Computed values

La2NiO4 (I4/mmm) was studied in DFT-PBEsol (remark: not the ground state), where its density of states within about 0.2 eV of the Fermi level equals 0.261 states/eV per atom, its spin polarisation near the Fermi level equals -57.37 % and its largest spin moment on one atom equals 0.365 μB. In the lab, La2NiO4 (P42/ncm) shows an ordered moment of 1.7 μB (for Ni, roughly). Within DFT (LDA), tetragonal YCu2AlGa (I4mm) (pressurized to 20 GPa) is found to have a density of states within about 0.2 eV of the Fermi level of 0.492 states/eV per atom. tetragonal LiFePb2O6 (I4/m) was studied in DFT-r2SCAN, where its density of states within about 0.2 eV of the Fermi level equals 0.297 states/eV per atom, its spin polarisation near the Fermi level equals -4.01 % and its largest spin moment on one atom equals 2.155 μB. rhombohedral InSb (R-3m) was studied in DFT-PBEsol, where its density of states within about 0.2 eV of the Fermi level equals 0.618 states/eV per atom and its mean Fermi velocity equals 10.09 10⁵ m/s. Within AM05, rhombohedral Ag4In (R-3m) is found to have a density of states within about 0.2 eV of the Fermi level of 0.277 states/eV per atom. Within HISS, tetragonal V2CrTi (P4/mmm) is found to have a density of states within about 0.2 eV of the Fermi level of 1.032 states/eV per atom, a mean Fermi velocity of 4.798 10⁵ m/s, an elastic constant C11 of 276.0 GPa, an elastic constant C12 of 164.7 GPa, an elastic constant C13 of 151.2 GPa and an elastic constant C33 of 308.4 GPa. tetragonal Mn2NiAl3 (P4/mmm) was studied in WC, where its density of states within about 0.2 eV of the Fermi level equals 0.489 states/eV per atom, its spin polarisation near the Fermi level equals -30.64 % and its largest spin moment on one atom equals 2.121 μB. tetragonal IrPtNi3Al5 (P4mm) was studied in TASK, where its density of states within about 0.2 eV of the Fermi level equals 0.298 states/eV per atom.